Computed values

At the vdW-DF2 level, InBiO4 (Cmmm) shows a volume of 14.8 Å³ per atom. According to DFT-PBEsol, Ti2PtNiCu2Al2 (P-4m2, tetragonal) (remark: doubtful: the average over energy may be far from the value at the Fermi level itself, and can even change the other way) has a density of states within about 0.2 eV of the Fermi level of 0.466 states/eV per atom. According to DFT-PBEsol, ScSbS3 (R3c, rhombohedral) has a calculated band gap of 1.35 eV. According to SCAN+rVV10, AlInGa2O6 (Cm) has an electron effective mass of 0.27 electron masses. At the M06-2X level, Rb2FCl (R-3m) (on the lattice of Cs2FCl) shows a calculated band gap of 7.61 eV. At the DFT-r2SCAN level, TiNb5Sb2 (P-4m2, tetragonal) (remark: doubtful) shows a resistivity from phonons at 300 K (in the basal plane) of 142.3 μΩ cm, a resistivity from phonons at 300 K (along c) of 113.5 μΩ cm, an electron-phonon coupling constant λ of 0.886 and an electrons' mean free path at 300 K of 1.462 nm. At the r²SCAN+D3(BJ)-ATM level, NaLuBi2O6 (R3, rhombohedral) (remark: without LO-TO splitting) shows a highest zone-center phonon of 555 cm⁻¹. At the rVV10 level, CaThI6 (C2/m) shows a hole mass (harmonic mean over directions) of 1.187 m_e, a shear modulus (Hill average) of 8.50 GPa, a Young's modulus (Hill average) of 21.79 GPa and a Poisson's ratio (Hill average) of 0.281. According to PBEsol+D3(BJ), beryllia (BeO) (P4_2/mnm, tetragonal) has a volume of 7.2 Å³ per atom. Experiment gives BeO (P42/mnm) a volume of 6.97 Å³/atom (diffraction). According to DFT-PBEsol, Pb3SnS4 (R-3m, rhombohedral) (under 2 GPa) has a volume of 24.4 Å³ per atom. At the optB88-vdW level, Hf4Ta4Se3S (I4mm, tetragonal) (remark: doubtful: it includes the strain energy of another functional's geometry) shows a formation energy of -0.83 eV per atom. According to revTPSS, CdHfN2 (R-3m, rhombohedral) has a formation energy of -0.81 eV per atom. According to DFT-r2SCAN, TiAuZn (P4mm) has a volume of 16.0 Å³ per atom. According to DFT-PBEsol, zircon-type hafnium orthosilicate (+1% uniaxial deformation along [001]) has a lowest optical phonon at the zone centre (negative if imaginary) of 138.1 cm⁻¹. At the PBEsol+DMFT level, SrFe2PAs (I4mm, tetragonal) shows a largest lasting moment of a d shell in the paramagnet of 0.285 μB, a largest instantaneous moment of a d shell of 1.744 μB and a mass enhancement of the quasiparticles of 1.430. According to DFT-r2SCAN, LaZrPd2 (P4/mmm, tetragonal) has a formation energy of -0.69 eV per atom. At the LDA (VWN) level, Ba2SrPbTe2S2 (P2/m, monoclinic) (remark: doubtful: it includes the strain energy of another functional's geometry) shows an energy of mixing from Ba2SrPbTe4 and Ba2SrPbS4 in the P2/m structure of 79.85 meV/atom. According to DD-RSH-CAM, RbAuSeSO8 (P1, triclinic) has a calculated band gap of 5.69 eV. At the DFT-PBEsol level, Cd4S3Te (Amm2) shows a volume of 26.9 Å³ per atom. At the MACE-MPA-0 (machine-learned potential) level, Rh4Sn7Pb (P-43m, cubic) shows a bulk modulus of 80 GPa. According to DFT-HSE06, LaNi5Al2 (I4/mmm, tetragonal) has a calculated band gap of 0.00 eV. According to r²SCAN+D3(BJ), HfPtSe3Te (P3m1) (+1.5% biaxial strain in the (0001) plane) has a lowest optical phonon at the zone centre (negative if imaginary) of 21.97 cm⁻¹. At the DFT-r2SCAN level, HgGeF6 (R-3, rhombohedral) shows an elastic Debye temperature of 208.9 K. At the optB88-vdW level, Zn7Se6Te (Imm2, orthorhombic) shows a calculated band gap of 0.70 eV.